{"compound": "fluorite-type LuH2", "space_group": "Fm-3m", "system": "under biaxial strain of -0.5% in the (111) plane", "method": "r2SCAN", "atomic volume [A^3/atom]": 10.4, "measured": "unstrained LuH2 (Fm-3m): volume = 10.62 Å³/atom (diffraction)"}
{"compound": "Cd3HgS2Se2", "space_group": "P3m1", "system": "under biaxial strain of -1% in the (0001) plane", "method": "r2SCAN", "strain component in the direction normal to (0001) [%]": 0.942}
{"compound": "In2GaAs3", "space_group": "P3m1", "system": "+3% biaxial strain in the (0001) plane", "method": "PET-OMat-S+D3(BJ) (machine-learned potential)", "energy relative to the unstrained structure [meV/atom]": 16.62, "half-trace of the in-plane stress tensor (compression negative) [GPa]": 3.177}
{"compound": "SnTiSr2O6", "space_group": "Fm-3m", "method": "revTPSS", "computed electronic band gap [eV]": 3.31}
{"compound": "HfSi4C3Ge2", "space_group": "I-4m2", "system": "-1% uniaxial strain along [001]", "method": "PBEsol", "atomic volume [A^3/atom]": 14.9}
{"compound": "tetragonal BiOCl", "method": "revPBE+D3(BJ)", "remark": "without LO-TO splitting", "highest optical phonon frequency at Γ [cm⁻¹]": 487}
{"compound": "CrPCl", "system": "ultrathin sheet, uniaxial ΔL/L_0 = +3% along the in-plane direction orthogonal to a shortest lattice vector", "method": "PBE", "remark": "doubtful", "CBM depth below vacuum [eV]": 5.52}
{"compound": "lithium niobate-type ZnGeO3", "method": "MACE-MPA-0 (machine-learned potential)", "atomic volume [A^3/atom]": 9.9}
{"compound": "NbV2IrO8", "space_group": "Cmmm", "method": "PBEsol", "computed electronic band gap [eV]": 0.00}
{"compound": "Ag2KAsO4", "space_group": "I-42m", "method": "r2SCAN", "m_e* [mₑ]": 0.32}
{"compound": "perovskite AlTi3N", "system": "3 GPa", "method": "PBEsol+U", "remark": "without LO-TO splitting", "highest optical phonon frequency at Γ [cm⁻¹]": 651}
{"compound": "NiPdGe2", "space_group": "P2_1/m", "system": "under biaxial strain of +3% in the (001) plane", "method": "PBEsol", "density of states within about 0.2 eV of the Fermi energy [states/eV per atom]": 0.290}